Crystal & Space group & System & expt. & Method & Remark & Result \\
\hline
monoclinic WMoO6 & P21/m, #11 & P21/m site ordering, fraction of unlike pairs = 0% & - & LDA & doubtful: it includes the strain energy of another functional's geometry & formation energy per atom -2.27 eV/atom \\
wurtzite lithium bromide & - & - & LiBr (NaCl structure, Fm-3m): Debye temperature = 246.8 K (from elastic constants) & PET-OMAD-S+D3(BJ) (machine-learned potential) & - & θ_D from the mean sound velocity 147.4 K \\
bcc molybdenum & - & - & C44 = 109.2 GPa (single crystal, 273 K), Poisson's ratio = 0.31 (bcc, 298 K), longitudinal speed of sound = 6.25 km/s (polycrystal, 295 K), transverse speed of sound = 3350 m/s (bcc), Debye temperature = 450 K (compiled low-temperature limit) & rev-vdW-DF2 & - & C44 99.75 GPa; Hill-averaged Poisson ratio 0.306; aggregate compressional wave velocity V_P 6.486 km s⁻¹; transverse sound velocity v_t of the polycrystalline aggregate 3.432 km s⁻¹; θ_D from the mean sound velocity 455.4 K \\
cubic Na2Mg3Te4 & P-43m, #215 & - & - & PET-OMAD-S (machine-learned potential) & - & G_H 5.97 GPa; aggregate Young's modulus Y (VRH) 16.67 GPa; C11 37.46 GPa; C12 21.43 GPa; C44 4.89 GPa \\
trigonal WPt3SSe7 & P3m1, #156 & - & - & LDA & - & formation energy per atom -0.32 eV/atom \\
Si & I-43m & +3.6% uniaxial strain along [001] & unstrained Si (diamond, Fd-3m): band gap = 1.14 eV & LDA & - & calculated band gap E_g 0.98 eV \\
tetragonal TiZrO4 & I-4m2, #119 & in the unit cell of HfZrO4 & unstrained TiZrO4 (alloy, Pbcn): band gap = 3.65 eV (diffuse reflectance at room temperature) & PBEsol & - & calculated minimum direct band gap 2.239 eV \\
rhombohedral Ga5ScN6 & R3, #146 & in the unit cell of Ga5AlN6 & - & PBEsol & without LO-TO splitting & maximum zone-center phonon frequency (no LO-TO splitting) 722 cm^-1 \\
orthorhombic SnSi3C2Ge2 & Cmm2, #35 & - & - & PET-OMat-S (machine-learned potential) & - & lowest Γ-point phonon frequency excluding acoustic modes (imaginary reported as negative) 62.06 cm^-1 \\
orthorhombic In2AlPAs2 & Imm2, #44 & [010], [001] shear strain component = +3% & - & HSE06@PBE & - & calculated band gap E_g 1.23 eV \\
In6GeSSe4 & - & sheet & - & PBE+D3(BJ) & doubtful: a label or description may not fit the structure that was computed & calculated band gap E_g 0.00 eV \\
tetragonal PdPb2 & I4/mcm, #140 & under biaxial strain of -0.5% in the (001) plane & unstrained PdPb2 (I4/mcm): volume = 22.95 Å³/atom (diffraction) & r²SCAN & - & volume per atom 23.6 Å3/atom \\